Compound & Space group & System & Method & Remark & Result & observed \\
\hline
TaTi$_2$RuSi$_4$ & Pmmm & - & MS2 & - & electronic DOS in a window of about ±0.2 eV centered on the Fermi energy 0.540 states/eV per atom & - \\
D023-ZrGa$_3$ & - & - & PET-OMAD-S (machine-learned potential) & - & mean atomic volume 16.7 Å^3/atom & - \\
Ba$_2$CoSi$_3$ & Fddd & - & DFT (PBE) & - & mean atomic volume 24.9 Å^3/atom & - \\
LuNbO$_4$ & P$\bar{4}$m2 & - & DFT (PBE) & - & ΔE$_f$ -2.94 eV/atom & - \\
NbWSe$_4$ & - & two-dimensional crystal & DFT (PBEsol) & - & ΔE$_f$ -0.71 eV/atom & - \\
ZrO2 & C2/m & - & PBEsol0 & - & calculated lowest direct bandgap 7.073 eV & ZrO2 (monoclinic, P21/c): smallest direct gap 5.3 eV (electron energy loss spectroscopy) \\
GaTe & - & two-dimensional crystal, in the unit cell of GaSe & DFT (r2SCAN) & - & conduction band minimum below the vacuum level 3.49 eV & - \\
Na2Gd2Ti3O10 & I4/mmm & - & PBE+U & - & cell length a 3.831 angstrom; cell length c 28.67 angstrom & a = 3.787, c = 28.278 Å (powder XRD) \\
purple plague (AuAl$_2$) & - & ε_[001] = +0.8%, uniaxial & r2SCAN+D3(BJ) & - & electronic DOS in a window of about ±0.2 eV centered on the Fermi energy 0.295 states/eV per atom; mean Fermi velocity ⟨v$_F$⟩ 11.25 10⁵ m/s & - \\
GeSi$_2$N$_4$ & P2$_1$/m & 10 GPa & DFT (PBEsol) & - & cell length a 7.618 angstrom; unit-cell edge length b 2.928 angstrom; cell length c 7.666 angstrom; density 4.126 g cm⁻³; nearest-neighbor distance averaged over all atoms 1.727 angstrom; minimum first-shell distance around N 1.710 angstrom & - \\
Hf$_3$TaSe$_8$ & - & two-dimensional crystal & DFT (r2SCAN) & - & electronic DOS in a window of about ±0.2 eV centered on the Fermi energy 0.370 states/eV per atom & - \\
BiVS$_4$ & P$\bar{6}$m2 & ε_[11$\bar{2}$0] = +2.4%, uniaxial & PBE+D3(BJ) & - & mean transverse strain ε$_{trans}$ -1.199 % & - \\
RuFe$_2$Pd & P4/mmm & - & DFT (PBE) & doubtful & electronic DOS in a window of about ±0.4 eV centered on the Fermi energy 1.250 states/eV per atom; largest single-site spin moment (m$_{max}$) 2.852 μB & - \\
NbVO5 & Pnma & +3.6% biaxial strain in the (001) plane & DFT (PBEsol) & - & strain energy per atom 20.15 meV atom⁻¹; average in-plane stress (tensile positive) 5.629 GPa & - \\
LiCr$_3$O$_8$ & Pnnm & ε_[001] = +2%, uniaxial & r2SCAN0 & not the ground state & calculated bandgap 4.01 eV & - \\
InAl2Bi3 & P3m1 & on the lattice of InAl2Sb3 & PET-OMat-S (machine-learned potential) & - & K$_0$ 56 GPa & - \\
GeSi5N8 & Pm & -1.2% biaxial strain in the (100) plane & DFT (PBEsol) & - & strain energy per atom 4.464 meV atom⁻¹; average in-plane stress (tensile positive) -5.592 GPa & - \\
BaSnO3 & P63/mmc & - & DFT (PBEsol) & - & density 6.223 g cm⁻³; nearest-neighbor distance averaged over all atoms 2.263 angstrom; cell length a 5.873 angstrom; cell length c 5.432 angstrom; average of the 6 shortest interatomic distances from the Sn site 2.095 angstrom & BaSnO3 (Pm-3m): density 7.24 g/cm³ \\
BTaO$_4$ & I4$_1$/amd & - & DFT (PBEsol) & - & K$_0$ 291 GPa & - \\
Hf2WMo3N6 & P3m1 & - & DFT (r2SCAN) & - & cell length a 2.925 angstrom; cell length c 17.17 angstrom; density 11.91 g cm⁻³; nearest-neighbor distance averaged over all atoms 2.204 angstrom; minimum first-shell distance around W 2.190 angstrom; distance from tungsten to the furthest atom in its first coordination sphere 2.205 angstrom & - \\
Heusler TiCo$_2$Sn & Fm$\bar{3}$m & - & DFT (PBE) & - & largest single-site spin moment (m$_{max}$) 1.053 μB; Hill-averaged Poisson ratio 0.297; v$_L$ (polycrystal) 5.672 km s⁻¹; polycrystalline transverse sound velocity 3.049 km s⁻¹; elastic-constant Debye temperature T$_D$ 419.4 K & ordered moment 1.03 μB (for Co, Moment per Co) \\
PtPb$_4$ & P4/nbm & biaxial ε$_∥$ = -2.25%, (100) plane & EAM (force field) & - & strain energy per atom 2.402 meV atom⁻¹; average in-plane stress (tensile positive) -0.553 GPa & - \\
ZrVSi & P4/nmm & [001], [100] shear strain component = +3% & DFT (PBE) & - & nearest-neighbor distance averaged over all atoms 2.596 angstrom; minimum first-shell distance around V 2.534 angstrom; distance from vanadium to the furthest atom in its first coordination sphere 2.617 angstrom & - \\
PbSnO$_3$ & Amm2 & - & DFT-LDA & - & mean atomic volume 13.3 Å^3/atom & PbSnO3 (Fd-3m): volume 15.39 Å³/atom (diffraction) \\
HfGeO$_4$ & Pnc2 & - & LAK & doubtful: it includes the strain energy of another functional's geometry & ΔE$_f$ -2.85 eV/atom & - \\
TiN & P6$_3$/mmc & ε_[11$\bar{2}$0] = +2%, uniaxial & MEAM (force field) & - & mean atomic volume 9.8 Å^3/atom & unstrained TiN (Fm-3m): volume 9.51 Å³/atom (diffraction) \\
InBi3Te3 & R3m & +3% biaxial strain in the (0001) plane, other dimensions held & optB88-vdW & doubtful: the average over energy may be far from the value at the Fermi level itself, and can even change the other way & electronic DOS in a window of about ±0.2 eV centered on the Fermi energy 0.242 states/eV per atom & - \\
Mo$_2$SSe$_3$ & - & two-dimensional crystal, isotropic in-plane strain of -1.6% & optB86b-vdW & - & directionally averaged hole effective mass (harmonic mean) 0.669 m₀ & - \\
VO$_2$(R) & - & - & SevenNet-l3i5 (machine-learned potential) & doubtful: it relaxed to a cell whose proportions differ from the given one's by over 8% & mean atomic volume 10.3 Å^3/atom & volume 9.77 Å³/atom (diffraction) \\
PbPdS$_2$ & Imma & - & DFT (r2SCAN) & doubtful & directionally averaged hole effective mass (harmonic mean) 0.475 m₀ & - \\
W$_3$MoS$_4$Se$_4$ & Pm & ε_[010] = -0.75%, uniaxial & DFT-LDA & - & directionally averaged hole effective mass (harmonic mean) 0.807 m₀ & - \\
rocksalt CdS & Fm$\bar{3}$m & - & DFT (PBEsol) & - & mean atomic volume 19.9 Å^3/atom & CdS (F-43m): volume 24.81 Å³/atom (diffraction) \\